We ran r2SCAN+rVV10 on orthorhombic Cs2Mg3Te4 (space group Ibam, orthorhombic) and found that its volume is 37 Å³ per atom.
When VPt8 (space group I4/mmm) is calculated with DFT-r2SCAN, the volume is 15 Å³ per atom.
When Ba2N2Br (space group C2/c) is calculated with DFT-r2SCAN, the volume is 25 Å³ per atom.
When rhombohedral TeO3 (space group R-3c, rhombohedral) is calculated with r2SCAN+rVV10, the volume is 11 Å³ per atom. Measurements on TeO3 (R-3c) find a volume of 11.27 Å³/atom (diffraction).
We ran HSE06+D3 on orthorhombic CuAsSe2 (space group Pnma, orthorhombic) and found that its volume is 21 Å³ per atom.
When orthorhombic Nb5Ge (space group Cmmm, orthorhombic) is calculated with DFT-r2SCAN, the volume is 17 Å³ per atom.
When scheelite-type AgTcO4 (space group I41/a, tetragonal) is calculated with r2SCAN+rVV10, the volume is 13 Å³ per atom. Experiment gives AgTcO4 (I41/a) a volume of 13.84 Å³/atom (100 K, diffraction).
We ran r2SCAN+rVV10 on tetragonal YHfNi (space group P4/nmm, tetragonal) and found that its volume is 21 Å³ per atom.
We ran vdW-DF-cx on trigonal Tl2S (space group P31m, trigonal) and found that its volume is 29 Å³ per atom. In the lab, Tl2S (R3) shows a volume of 28.91 Å³/atom (diffraction).
We ran r2SCAN+rVV10 on monoclinic HgCd2Se3 (space group Cc, monoclinic) and found that its volume is 29 Å³ per atom.
We ran DFT-r2SCAN on trigonal Zr6ON2 (space group P-31m, trigonal) and found that its volume is 16 Å³ per atom.
We ran DFT-r2SCAN on monoclinic Ca2ZnGa3 (space group Cm, monoclinic) and found that its volume is 21 Å³ per atom.
When monoclinic Hf2Cr2C3 (space group C2/m, monoclinic) (non-spin-polarized) is calculated with DFT-r2SCAN, the volume is 12 Å³ per atom.
We ran DFT-r2SCAN on orthorhombic Al5Si (space group Cmmm, orthorhombic) and found that its volume is 16 Å³ per atom.
We ran DFT-r2SCAN on rock salt DyBi and found that its volume is 31 Å³ per atom.
We ran DFT-r2SCAN on rhombohedral PrGaO3 (space group R-3c, rhombohedral) and found that its volume is 12 Å³ per atom.
We ran HSE06+D3 on HfSnO4 (space group P2/c) and found that its volume is 12 Å³ per atom.
We ran DFT-HSE06 on BaSnO2 (space group P21/c) and found that its volume is 20 Å³ per atom.
We ran DFT-PBEsol on tetragonal AcMgPb (space group I4/mmm, tetragonal) and found that its volume is 31 Å³ per atom.
We ran DFT-r2SCAN on L21 Cu2ZrAl and found that its volume is 15 Å³ per atom.
When Ta3BN2 (space group Immm) is calculated with DFT-r2SCAN, the volume is 11 Å³ per atom.
We ran r2SCAN+U on monoclinic Li2TiV2O6 (space group C2/m, monoclinic) and found that its volume is 10 Å³ per atom.
We ran r2SCAN+rVV10 on tetragonal PrSbTe (space group P4/nmm, tetragonal) and found that its volume is 30 Å³ per atom.
When YRh3As2 (space group C2/m) is calculated with DFT-r2SCAN, the volume is 17 Å³ per atom.
We ran DFT-r2SCAN on tetragonal Mn6ZnGeN2 (space group P4/mmm, tetragonal) and found that its volume is 13 Å³ per atom.
When monoclinic SiP2O7 (space group P21/c) is calculated with r2SCAN+rVV10, the volume is 11 Å³ per atom. In the lab, it shows a volume of 10.88 Å³/atom (diffraction).
When triclinic VSe5 (space group P-1, triclinic) is calculated with r2SCAN+rVV10, the volume is 27 Å³ per atom.
We ran DFT-r2SCAN on tetragonal SrCoGe3 (space group I4mm, tetragonal) and found that its volume is 19 Å³ per atom.
When monoclinic Li3BaP2 (space group C2/m, monoclinic) is calculated with r2SCAN+rVV10, the volume is 19 Å³ per atom.
When Zr2AlN (space group P63/mmc) is calculated with DFT-PBEsol, the volume is 16 Å³ per atom.
When orthorhombic ordered SnTe0.75S0.25 (space group Pmn21, orthorhombic) is calculated with r2SCAN+rVV10, the volume is 31 Å³ per atom.
When orthorhombic La3Rh2Ge3 (space group Cmcm, orthorhombic) is calculated with DFT-r2SCAN, the volume is 23 Å³ per atom.